Computed values

Within PBE+rVV10L, N substituting for O in stishovite (SiO2) [P42/mnm] (under -3.6% of biaxial strain in the (001) plane, 1 in 16) is found to have a net spin moment of the cell of 1 μB and a largest spin moment on one atom of 0.535 μB.
The (110) surface plane of LaB5C [P4mm] (5.9 Å thin film) was studied in DFT-LDA, where its ionization potential equals 5.08 eV.
The neutral point defect V(La) (site 1 of 3) in YLa3O6 [Pm] (30-atom host supercell, chemical potentials taken from the elemental phases) was studied in DFT (PBE) (remark: doubtful), where its formation energy equals 11.43 eV.
The (100) surface plane of ordered Hf0.5Zr0.5O2 [I-4m2] (6.0 Å thin film) was studied in vdW-DF-C09, where its ionization potential equals 6.40 eV.
The (311) surface plane of CaF2-type CoSi2 (9.6 Å thin film) was studied in revPBE, where its work function equals 4.78 eV. Experiment gives CoSi2 (Fm-3m) a work function of 4.77 eV (photoemission in ultrahigh vacuum).
The point defect Nb(W) in 2H-WS2 [P63/mmc] (on 1 of 8 sublattice sites) was studied in MACE-MPA-0 (machine-learned potential) (remark: doubtful: it includes the strain energy of another functional's geometry), where its substitution energy equals -0.21 eV.
The point defect P(C) in CSi5 [C2/m] (on 1 of 6 sublattice sites) was studied in DFT (PBE), where its density of states within about 0.4 eV of the Fermi level equals 0.097 states/eV per atom.
Within DFT (PBEsol), Sn4Ge3 [C2/m] is found to have a density of states within about 0.2 eV of the Fermi level of 0.474 states/eV per atom.